Simulation summary

DFT (r2SCAN) gives ZrCuSi<sub>2</sub> [P4/nmm] a density of states N(E) averaged over approximately E<sub>F</sub> ± 0.2 eV of 0.384 states/eV per atom.
DFT (PBEsol) predicts that wurtzite aluminum arsenide [P6<sub>3</sub>mc] (+1.5% biaxial strain in the (0001) plane) has a strain energy of 4.940 meV atom⁻¹ and an avg. in-plane stress (+ = tension) of 2.298 GPa.
DFT (PBEsol) predicts that rutile germanium dioxide [P4<sub>2</sub>/mnm] (at 3 GPa) has an a-axis lattice constant of 4.402 Å, a cell parameter along the c axis of 2.881 Å, a density of 6.224 g/cm³, an average nearest-neighbor distance ⟨d<sub>NN</sub>⟩ of 1.881 Å, a min. O–1NN distance of 1.881 Å and a maximum first-shell O–neighbour separation r<sub>max</sub> of 1.904 Å. When GeO2 (P42/mnm) at ambient pressure is measured, a = 4.396 Å (298 K, X-ray powder diffraction). When GeO2 (rutile, P42/mnm) at ambient pressure is measured, the density is 6.2777 g/cm³ (298 K, X-ray density).
DFT (LDA) gives CdNi<sub>2</sub>O<sub>4</sub> [Fd-3m] a magnetic moment of 0.3 μB per atom.
DFT (LDA) predicts that alpha-yttrium (at 8 GPa) has a (ρλ)_ab of 10.46 10⁻¹⁶ Ω m² and an out-of-plane (c-axis) ρλ product of 5.100 10⁻¹⁶ Ω m².
DFT (LDA) gives AlInSb<sub>2</sub> [P-4m2] (+1.5% uniaxial strain along [001]) a lowest optical-branch frequency at the BZ center (negative for an imaginary mode) of 48.18 1/cm.
DFT (PBEsol) predicts that YBaCuCrO5 [P4mm] has a formation energy per atom of -2.4 eV atom⁻¹.
DFT (PBE) gives PdSi [F-43m] (at 12 GPa) a density of states N(E) averaged over approximately E<sub>F</sub> ± 0.2 eV of 0.409 states/eV per atom and an average Fermi velocity of 10.28 10⁵ m/s.
EAM (force field) predicts that D0a MoNi<sub>3</sub> (+2.25% shear strain between [010] and [001]) (remark: doubtful: it relaxed to a cell whose proportions differ from the given one's by over 8%) has a strain energy of -3.249 meV atom⁻¹ and a shear component of the stress tensor of -2.682 GPa.
DFT (PBEsol) gives TaNb<sub>2</sub>CN<sub>2</sub> [Immm] (+1% uniaxial strain along [010]) a volume of 11 Å^3/atom.
DFT (PBE) gives bulk Janus 3R-MoSSe (-1% biaxial strain in the (0001) plane) a calculated band gap of 0.7 eV. Measurements on MoSSe (P3m1) find an optical gap of 1.78 eV (film, 1 layer, 0 K, photoluminescence of the neutral exciton).
DFT (LDA) predicts that In2TeSe [P4/mmm] has an elastic stiffness c44 of 4.02 GPa, a Poisson's ratio (Hill) of 0.414, a longitudinal wave speed c<sub>L</sub> in a polycrystal of 2.953 km/s, an aggregate shear-wave velocity V<sub>S</sub> of 1.129 km/s and a Debye temperature (elastic) of 130.8 K.
AM05 gives ThNi<sub>2</sub>Ge<sub>2</sub> [I4/mmm] (+0.75% biaxial strain in the (001) plane) a volume of 17 Å^3/atom.
DFT (LDA) predicts that In<sub>3</sub>AlO<sub>6</sub> [R3] has a total (electronic + ionic) dielectric constant of 12.
DFT (PBEsol) predicts that VSiC2 [P3m1] has a density of 3.940 g/cm³, an average nearest-neighbor distance ⟨d<sub>NN</sub>⟩ of 1.901 Å, an a-axis lattice constant of 3.111 Å, a cell parameter along the c axis of 15.54 Å and an average distance from the V site to its 4 nearest neighbors of 1.942 Å.
DFT (PBEsol) gives cubic sodium selenoantimonate a Voigt–Reuss–Hill shear modulus of 5.52 GPa, a Young's modulus (Voigt–Reuss–Hill average) of 15.31 GPa, an elastic stiffness c11 of 36.54 GPa, an elastic stiffness c12 of 15.32 GPa and an elastic stiffness c44 of 3.46 GPa.
rev-vdW-DF2 gives Ge<sub>2</sub>Ga<sub>2</sub>Te<sub>5</sub> [P-3m1] (-2% biaxial strain in the (0001) plane) an avg. in-plane stress (+ = tension) of -1.638 GPa.
PET-OMat-S (machine-learned potential) gives InY<sub>2</sub>AlN<sub>4</sub> [P-4m2] (remark: without LO-TO splitting) a maximum zone-center phonon frequency (no LO-TO splitting) of 602 1/cm.
DFT (PBE) predicts that gold (Au) has a volume of 18 Å^3/atom. Experiment gives Au (Fm-3m) a volume of 16.88 Å³/atom (293 K, diffraction).
DFT (PBE) predicts that simple cubic antimony (started as P21/m) (remark: doubtful) has a density of states N(E) averaged over approximately E<sub>F</sub> ± 0.4 eV of 0.553 states/eV per atom.
DFT (r2SCAN) predicts that TaZrC2 [P4/nmm] (remark: doubtful) has a density of states N(E) averaged over approximately E<sub>F</sub> ± 0.2 eV of 0.226 states/eV per atom.
r2SCAN+SOC gives In<sub>3</sub>GaN<sub>4</sub> [Pm] a calculated smallest direct gap of 0.345 eV.
DFT (PBE) predicts that AuGaTe<sub>2</sub> [P4/nmm] (+3% biaxial strain in the (001) plane) has a strain component in the direction normal to (001) of -1.292 %.
SevenNet-l3i5 (machine-learned potential) predicts that NiIr [R-3m] has a formation energy per atom of 0.0 eV atom⁻¹.
DFT (PBE) predicts that gadolinium oxide (Gd<sub>2</sub>O<sub>3</sub>) [P6/mmm] has a volume of 20 Å^3/atom. As measured, Gd2O3 (Ia-3) has a volume of 15.70 Å³/atom (diffraction).
PET-MAD-S 1.6 (machine-learned potential) gives Sc<sub>3</sub>GaP<sub>4</sub> [Cm] a K<sub>0</sub> of 72 GPa.
PBE+U gives Ba<sub>4</sub>WMn<sub>3</sub>O<sub>12</sub> [Im-3m] an a-axis lattice constant of 8.114 Å.
MACE-MPA-0 (machine-learned potential) predicts that Pt<sub>2</sub>HgCoO<sub>4</sub> [P2/m] has a volume of 13 Å^3/atom.
PBE+D3 gives InAlBi<sub>2</sub> [R3m] a Voigt–Reuss–Hill shear modulus of 18.13 GPa, a Young's modulus (Voigt–Reuss–Hill average) of 47.03 GPa, an elastic stiffness c11 of 65.69 GPa, an elastic stiffness c12 of 27.13 GPa, an elastic stiffness c13 of 22.76 GPa and an elastic stiffness c33 of 70.70 GPa.
DFT (PBEsol) predicts that GaAlO3 [R3] (+3% biaxial strain in the (0001) plane, other dimensions held) has an average nearest-neighbor distance ⟨d<sub>NN</sub>⟩ of 1.923 Å, a min. Al–1NN distance of 1.895 Å and a maximum first-shell Al–neighbour separation r<sub>max</sub> of 2.031 Å.
DFT (LDA) gives SnPt<sub>2</sub>Se<sub>6</sub> [P-3m1] (+3% uniaxial strain along [0001]) a density of states N(E) averaged over approximately E<sub>F</sub> ± 0.2 eV of 0.164 states/eV per atom.
DFT (PBEsol) gives Na2Mn2PAs [P4mm] (spins ferromagnetic) a density of states N(E) averaged over approximately E<sub>F</sub> ± 0.4 eV of 0.593 states/eV per atom, a spin polarization around the Fermi energy of -19.11 % and a maximum spin magnetic moment on a single atom of 1.569 μ_B.